PBEsol predicts that Mn4TiZr (No. 216) has a shear modulus G of 55 GPa and a Young's modulus E of 152 GPa.

r²SCAN+rVV10 gives Mn3TeCl10 (Pnn2) a shear modulus G of 16 GPa and a Young's modulus E of 42 GPa.

r²SCAN+rVV10 predicts that BaSO4 (P4/nmm) has a shear modulus G of 26 GPa and a Young's modulus E of 69 GPa. As measured, BaSO4 (Pnma) has a shear modulus of 22.8 GPa (295 K, Voigt-Reuss-Hill average of measured elastic constants). As measured, BaSO4 (barite, Pnma) has a Young's modulus of 57.8 GPa (polycrystal, natural massive barite).

r²SCAN predicts that GaFe3 (No. 223) has a shear modulus G of 48 GPa and a Young's modulus E of 130 GPa.

r²SCAN gives Fe2CrV3 (No. 123) a shear modulus G of 93 GPa and a Young's modulus E of 220 GPa.

r²SCAN predicts that MnReTa2 (No. 225) has a shear modulus G of 138 GPa and a Young's modulus E of 354 GPa.

r²SCAN predicts that CuFe3MgAs4 (No. 215) has a shear modulus G of 13 GPa and a Young's modulus E of 37 GPa.

r²SCAN gives CoFe3Y4B4 (No. 111) a shear modulus G of 49 GPa and a Young's modulus E of 123 GPa.

r²SCAN+rVV10 gives BaTaO2N (Pmc21) a shear modulus G of 95 GPa and a Young's modulus E of 232 GPa.

PBEsol gives RuFe3Sc2 (No. 194) a shear modulus G of 65 GPa and a Young's modulus E of 173 GPa.

r²SCAN+U gives GaFeZn6O9 (No. 194) a shear modulus G of 45 GPa and a Young's modulus E of 124 GPa.

r²SCAN+rVV10 gives Mn2GeTe4 (No. 115) a shear modulus G of 13 GPa and a Young's modulus E of 32 GPa.